MACE-MPA-0 (machine-learned potential) run on orthorhombic barium orthoplumbate (space group Pbam) finished: V/N = 19 Å3/atom [expt.: Ba2PbO4 (I4/mmm): volume = 17.44 Å³/atom (diffraction)]
DFT-PBE run on Ag4AlIn3 (space group P-6m2) finished: V/N = 20 Å3/atom